Computed values

Q: What does r2SCAN+rVV10 give for BaIn2As2 (P2/m)?
A: The nearest-neighbour In–As distance is 2.68 Å and the nearest-neighbour Ba–As distance is 3.21 Å.

Q: What does r2SCAN with HSE06 band edges give for the point defect V_Lu in LuY3O6 (C2) (Wyckoff position 2a at (0, 0.5, 0), chemical potentials most favourable to the defect)?
A: The defect formation energy at the valence band maximum (q = +3) is 3.76 eV, the defect formation energy at the valence band maximum (q = +2) is 4.04 eV, the defect formation energy at the valence band maximum (q = +1) is 4.95 eV, the defect formation energy at the valence band maximum (q = 0) is 6.02 eV, the defect formation energy at the valence band maximum (q = -2) is 9.11 eV and the defect formation energy at the valence band maximum (q = -3) is 11.04 eV.

Task: estimate the HSE result for the (100) surface of double perovskite Ba2MgWO6 (Fm-3m) (ending in O over 2 Ba, from the bulk band edges).
Answer: E_vac − E_VBM 4.9 eV

Q: What does r²SCAN give for Pd at infinite dilution in AlTiN2 (P4/mmm) (remark: it replaces Al)?
A: The ΔH_soln (at solute saturation) is 0.74 eV and the volume difference relative to the pure host is 7.2 Å³ per solute atom.

Q: What does r2SCAN with HSE06 band edges give for the point defect Hf_Lu in Lu4Zr3O12 (P1) (Wyckoff site 1a, x = 0, y = 0, z = 0) (remark: further charges may be stable)?
A: The (-1/+1) defect level above the top of the valence band is 5.10 eV and the (-1/+1) defect level below the bottom of the conduction band is 0.85 eV.

Q: What does r2SCAN+rVV10 give for the (10-1) face of Bi3AsSe3 (P21/m) (terminated by Se over Se and Bi)?
A: The average surface stress (f_xx + f_yy)/2 (positive in tension) is 0.4 N/m.

Task: estimate the r2SCAN with HSE06 band edges result for Zr on Si's site in CaZrSi2O7 (C2) (in the growth that favours it most).
Answer: formation energy (E_F = E_g/2) 1.52 eV

Task: estimate the r2SCAN+rVV10 result for PuHBrCl (R3m).
Answer: volume per atom 22 Å3/atom

Task: estimate the r2SCAN+rVV10 result for a self-localized electron in Sr3Te2S (I4/mmm) (remark: no self-trapped carrier was found).
Answer: energy gain upon self-trapping 0.00 eV

Q: What does r2SCAN+U give for the (010) face of columbite-type NiV2O6 (terminated by 2 O over 4 O, from the bulk band edges)?
A: The CBM depth below vacuum is 6.1 eV.

Q: What does HSE give for Li_i migration in ordered crystalline InGaZnO4 (+1 charge state) (remark: this method missed its lab check)?
A: The migration barrier along [0 1 0] is 0.31 eV.

Task: estimate the r2SCAN+rVV10 with HSE06 band edges result for the point defect Br_S in 1T-PtS2.
Answer: (0/+1) defect level above the top of the valence band 0.98 eV and donor ionization energy (0/+1) 0.24 eV

Task: estimate the r²SCAN result for Bi and Pt on each other's sites in BiPtSe (P213) (charge: 0) (remark: ends as another defect, in which an exchanged atom lies far from the site that it was given).
Answer: formation energy of a close antisite pair 3.27 eV

Q: What does r²SCAN give for the neutral point defect V_Cr in Cr2As (P4/nmm) (Wyckoff 2a, (x, y, z) = (0.75, 0.25, 0), Cr-rich chemical potentials)?
A: The formation energy before geometry optimization is 0.31 eV and the net magnetic moment change Δμ is 4.1 Bohr magnetons.

Experiment gives Bi2O3 (P21/c) a volume of 16.51 Å³/atom (diffraction).
Q: What does r²SCAN give for bismite (Bi2O3)?
A: The volume per atom is 17 Å3/atom.

Q: What does r2SCAN+rVV10 give for a random mixed crystal of CdGe(As1−xPx)2 (x = 0.375) (I-42d)?
A: The formation energy is -0.1 eV per atom.